First-principles data

Formula & Space group & Case & experimental value & Method & Remark & Result \\
\hline
ramsdellite-type TiO$_2$ & - & oxygen-site selenium (SeO) (site 1 of 2), 1 in 16 & undoped TiO2 (tetragonal): band gap 3.1 eV & r2SCAN+D3(BJ)-ATM & - & calculated max. energy gap near E$_F$ 1.651 eV; calculated highest occupied to lowest unoccupied eigenvalue gap 1.651 eV \\
GeS$_2$ & P4$_2$/nmc & germanium-site ruthenium (RuGe), 1 in 8 & undoped GeS2 (amorphous): optical gap 3.15 eV & HSE06+D3(BJ) & - & calculated max. energy gap near E$_F$ 0.802 eV; calculated highest occupied to lowest unoccupied eigenvalue gap 0.802 eV; net spin magnetization integrated over the cell 2 μB; max. atomic spin moment m$_s$ 1.039 μB \\
AgAlTe2 & I-42d & Sn substituting for Te, 1 in 16 & undoped AgAlTe2 (chalcopyrite, I-42d): band gap 2.27 eV (300 K) & M05-2X & doubtful & calculated max. energy gap near E$_F$ 3.429 eV \\
Cd5S4Se & R-3m & neutral Se-on-Cd antisite (site 3 of 3), 30-atom cell & - & HISS & - & calculated max. energy gap near E$_F$ 1.437 eV; calculated highest occupied to lowest unoccupied eigenvalue gap 1.437 eV \\
Pb$_6$SSe$_4$Te & P1 & - & - & CAM-B3LYP & doubtful & calculated max. energy gap near E$_F$ 3.259 eV; calculated highest occupied to lowest unoccupied eigenvalue gap 3.259 eV \\
Al$_2$AsSb & Pm & aluminum-site silicon (SiAl) (site 1 of 6), 1 in 12 & - & HSE06 & - & calculated max. energy gap near E$_F$ 0.775 eV; calculated highest occupied to lowest unoccupied eigenvalue gap 0.000 eV \\
CdZnSeTe & I212121 & P substituting for Se (site 2 of 2), 1 in 8 & - & HSE06 & - & calculated max. energy gap near E$_F$ 1.498 eV; calculated highest occupied to lowest unoccupied eigenvalue gap 0.000 eV \\
YScGa2N4 & P2/m & neutral Y vacancy, 32-atom cell & - & HSE06 & - & calculated max. energy gap near E$_F$ 1.735 eV; calculated highest occupied to lowest unoccupied eigenvalue gap 0.000 eV; net spin magnetization integrated over the cell 3 μB; max. atomic spin moment m$_s$ 0.436 μB \\
Sc$_4$N$_2$Se$_3$ & C2/m & neutral scandium vacancy (VSc) (11-fold site), 27-atom cell & - & MS-PBEl & doubtful: the moment doesn't fit the electron count, so bands are partly filled on this k-mesh & calculated max. energy gap near E$_F$ 1.056 eV; calculated highest occupied to lowest unoccupied eigenvalue gap 0.000 eV \\
Ca$_3$SiO & Imma & calcium-site cadmium (CdCa) (11-fold site), 1 in 18 & undoped Ca3SiO (Imma): band gap 0.87 eV (powder, diffuse reflectance) & HSE06 & - & calculated max. energy gap near E$_F$ 0.326 eV; calculated highest occupied to lowest unoccupied eigenvalue gap 0.326 eV \\
In$_2$Al$_3$Sb$_5$ & I$\bar{4}$m2 & antimony-site tellurium (TeSb) (site 2 of 3), 1 in 15 & - & HSE06 & - & calculated max. energy gap near E$_F$ 1.191 eV; calculated highest occupied to lowest unoccupied eigenvalue gap 0.000 eV \\
SiGe & P-4m2 & Sb substituting for Ge (next to 4 Si), 1 in 32 & Si0.5Ge0.5 (alloy, amorphous): optical gap 1.43 eV (film, hydrogenated a-Si,Ge:H, about 50 at.% Ge, magnetron sputtered, Tauc plot) & r2SCAN & - & calculated max. energy gap near E$_F$ 0.552 eV; calculated highest occupied to lowest unoccupied eigenvalue gap 0.000 eV \\
CdHgZn$_2$S$_4$ & Pm & - & - & r2SCAN & - & calculated max. energy gap near E$_F$ 1.225 eV; calculated highest occupied to lowest unoccupied eigenvalue gap 1.225 eV \\
chalcopyrite AgInS$_2$ & - & indium-site hafnium (HfIn), 1 in 10 & undoped AgInS2 (chalcopyrite, I-42d): band gap 1.9 eV & HSE06 & - & calculated max. energy gap near E$_F$ 1.571 eV; calculated highest occupied to lowest unoccupied eigenvalue gap 0.000 eV \\
CaMn$_2$SnO$_6$ & R3 & manganese-site cobalt (CoMn) (site 2 of 2), 1 in 8 & - & HISS & - & calculated max. energy gap near E$_F$ 2.656 eV; calculated highest occupied to lowest unoccupied eigenvalue gap 2.656 eV; net spin magnetization integrated over the cell 30 μB; max. atomic spin moment m$_s$ 4.360 μB \\
hexagonal YGaO3 & P63cm & Cd substituting for Ga, 1 in 6 & - & HSE06 & - & calculated max. energy gap near E$_F$ 3.495 eV; calculated highest occupied to lowest unoccupied eigenvalue gap 1.102 eV; net spin magnetization integrated over the cell 1 μB; max. atomic spin moment m$_s$ 0.204 μB \\
hexagonal InGaO$_3$ & - & indium-site nickel (NiIn), 1 in 6 & undoped InGaO3 (β-Ga2O3 type, C2/m): band gap 3.3 eV (approximate) & HSE12s & doubtful: the run may have ended in a false, metastable or unconverged electronic or spin state & calculated max. energy gap near E$_F$ 1.935 eV; calculated highest occupied to lowest unoccupied eigenvalue gap 1.135 eV \\
PbGaBO$_4$ & Pnma & - & - & N12-SX & - & calculated max. energy gap near E$_F$ 4.461 eV; calculated highest occupied to lowest unoccupied eigenvalue gap 4.461 eV \\
BaLa2S4 & I-42d & - & - & vdW-DF-cx & - & calculated max. energy gap near E$_F$ 2.119 eV; calculated highest occupied to lowest unoccupied eigenvalue gap 2.119 eV \\
InGa$_3$N$_4$ & P3m1 & gallium-site cadmium (CdGa) (site 3 of 6), 1 in 18 & In0.25Ga0.75N (alloy, wurtzite, P63mc): band gap 2.71 eV (film, spectroscopic ellipsometry) & r2SCAN+D3(BJ) & - & calculated max. energy gap near E$_F$ 0.935 eV; calculated highest occupied to lowest unoccupied eigenvalue gap 0.000 eV \\
BaCuAs & I41md & Sb substituting for As, 1 in 10 & - & HISS & - & calculated max. energy gap near E$_F$ 0.981 eV; calculated highest occupied to lowest unoccupied eigenvalue gap 0.981 eV \\
Mg3HgSe4 & Pmn21 & Ag substituting for Hg, 1 in 4 & - & DD-RSH-CAM & - & calculated max. energy gap near E$_F$ 2.087 eV; calculated highest occupied to lowest unoccupied eigenvalue gap 0.879 eV; net spin magnetization integrated over the cell 1 μB; max. atomic spin moment m$_s$ 0.219 μB \\
Be$_2$HgZnSe$_4$ & Cm & - & - & r2SCAN & - & calculated max. energy gap near E$_F$ 1.550 eV; calculated highest occupied to lowest unoccupied eigenvalue gap 1.550 eV \\
KTlTe$_2$ & I4/mcm & thallium-site tin (SnTl), 1 in 8 & - & HSE06 & - & calculated max. energy gap near E$_F$ 0.570 eV; calculated highest occupied to lowest unoccupied eigenvalue gap 0.000 eV \\
ilmenite-type LiNbO$_3$ & R$\bar{3}$ & lithium-site selenium (SeLi), 1 in 8 & LiNbO3 (R3c): optical gap 3.72 eV (single crystal, undoped) & r2SCAN & - & calculated max. energy gap near E$_F$ 2.053 eV; calculated highest occupied to lowest unoccupied eigenvalue gap 0.000 eV \\
CdHgTe$_2$ & P3$_1$21 & mercury-site indium (InHg), 1 in 9 & - & HSE06 & - & calculated max. energy gap near E$_F$ 0.941 eV; calculated highest occupied to lowest unoccupied eigenvalue gap 0.000 eV \\
Cd$_3$ZnO$_4$ & Pmn2$_1$ & zinc-site mercury (HgZn), 1 in 4 & undoped Cd3ZnO4 (alloy, Fm-3m): optical gap 2.8 eV & HSE06 & - & calculated max. energy gap near E$_F$ 1.108 eV; calculated highest occupied to lowest unoccupied eigenvalue gap 1.108 eV \\
FrScSe$_2$ & P6$_3$/mmc & selenium-site arsenic (AsSe), 1 in 16 & - & B1WC & - & calculated max. energy gap near E$_F$ 1.341 eV; calculated highest occupied to lowest unoccupied eigenvalue gap 0.000 eV; net spin magnetization integrated over the cell 1 μB; max. atomic spin moment m$_s$ 0.265 μB \\
cubic TiS$_2$ & Fd$\bar{3}$m & titanium-site tantalum (TaTi), 1 in 16 & undoped TiS2 (CdI2 type, P-3m1): band gap 0.3 eV (single crystal) & HSE06 & - & calculated max. energy gap near E$_F$ 0.233 eV; calculated highest occupied to lowest unoccupied eigenvalue gap 0.000 eV \\
MgZn$_3$S$_3$Te & Pm & zinc-site lithium (LiZn) (site 3 of 3), 8.33% Li & - & HSE06 & - & calculated max. energy gap near E$_F$ 1.811 eV; calculated highest occupied to lowest unoccupied eigenvalue gap 0.000 eV \\
AcOH & F$\bar{4}$3m & oxygen-site sulfur (SO), 1 in 8 & - & B3LYP & - & calculated max. energy gap near E$_F$ 4.895 eV; calculated highest occupied to lowest unoccupied eigenvalue gap 4.895 eV \\
K$_2$Cu$_2$GeS$_4$ & P2/c & potassium-site cesium (CsK) (site 2 of 2), 1 in 8 & undoped K2Cu2GeS4 (monoclinic): band gap 2.3 eV (single crystal) & vdW-DF2 & - & calculated max. energy gap near E$_F$ 1.431 eV; calculated highest occupied to lowest unoccupied eigenvalue gap 1.431 eV \\